Calculated properties

r2SCAN+rVV10 with HSE06 band edges gives a tetragonal ZrH2(101) contact to tetragonal ZnAl2Te4(100) (remark: this method failed a lab check: a barrier's change between two metals on one substrate) an n-type SBH of 1.04 eV and a p-type SBH of 1.16 eV. r2SCAN+rVV10 gives the tetragonal Ta2B(001)/cubic SrTiO3(100) interface (remark: this method failed a lab check: work of separation) a work per unit area to separate the interface into two free surfaces of 3.03 J/m2. r2SCAN+rVV10 gives P6/mmm TaB2(10-11) on P3121 GaPO4(0001) a d_min (film–substrate) of 2.03 angstrom. r2SCAN gives Pd6Cu3Sn in P21/m a W_adh with a sapphire (0001) substrate from r²SCAN of 0.79 J/m2. r2SCAN+rVV10 with HSE06 band edges predicts that Fm-3m TiN(100) on I41/amd LuPO4(110) (remark: this method failed a lab check: a barrier's change between two metals on one substrate) has an n-type SBH of 2.40 eV and a p-type SBH of 5.89 eV. r2SCAN+rVV10 predicts that the cubic LaAlO3(100)/cubic SrTiO3(100) interface, lattice match 2 has a work per unit area to separate the interface into two free surfaces of 3.00 J/m2, a d_min (film–substrate) of 1.81 angstrom and an interface dipole Δ of 2.16 eV. r2SCAN+rVV10 gives the orthorhombic LaYO3(100)/hexagonal WSe2(0001) interface a work per unit area to separate the interface into two free surfaces of 0.446 J/m2, a d_min (film–substrate) of 3.03 angstrom and an interface dipole Δ of -0.00335 eV. In experiments on Pb2CrO5 (C2/m), the formation enthalpy is -1172 kJ/mol (298.15 K, acid solution calorimetry). r2SCAN+rVV10 predicts that phoenicochroite (lead chromate oxide) has an enthalpy of formation of -1.70 eV atom⁻¹. r2SCAN+rVV10 gives the monoclinic NbSb2(20-1)/TiSi2(111) [Fddd] interface a work per unit area to separate the interface into two free surfaces of 1.25 J/m2, a d_min (film–substrate) of 2.49 angstrom and a V_CPD of 0.269 eV. r2SCAN+rVV10 gives I41/a BaWO4(001) on P21/c La2Si2O7(001) a work per unit area to separate the interface into two free surfaces of 1.05 J/m2, a d_min (film–substrate) of 2.17 angstrom and an interface dipole Δ of 0.481 eV. r2SCAN+rVV10 with HSE06 band edges predicts that hexagonal AgAlO2(10-10)/cubic NiO(100) has a ΔEv (film relative to the substrate) of -1.14 eV and a ΔEc (film relative to the substrate) of -2.90 eV. r2SCAN+rVV10 gives the cubic Ag(111)/cubic MgRh2O4(111) interface, lattice match 3 a d_min (film–substrate) of 2.32 angstrom and an interface dipole Δ of 0.779 eV. r2SCAN+rVV10 with HSE06 band edges gives a cubic Pd(110) contact to orthorhombic Ag3AsS4(010) (remark: this method failed a lab check: a barrier's change between two metals on one substrate) an n-type SBH of 0.769 eV and a p-type SBH of 0.819 eV. r2SCAN+rVV10 gives Pb(111)/Al-terminated 211 MAX-structured Nb2AlC(0001) a reversible work per unit area to separate the interface into two free surfaces of 1.60 J/m2, a work of adhesion (limited to the metal's work of cohesion) of 0.931 J/m2, a contact angle θ of 0 deg and an interfacial spacing d of 2.54 angstrom. r2SCAN+rVV10 gives P-421m BaTe3(101) on P63mc PbI2(0001) a work per unit area to separate the interface into two free surfaces of 0.254 J/m2, a d_min (film–substrate) of 3.24 angstrom and an interface dipole Δ of -0.493 eV. r2SCAN+rVV10 predicts that the trigonal SiO2(01-11)/tetragonal MnF2(100) interface has a work per unit area to separate the interface into two free surfaces of 0.595 J/m2, a d_min (film–substrate) of 1.63 angstrom and an interface dipole Δ of -0.554 eV.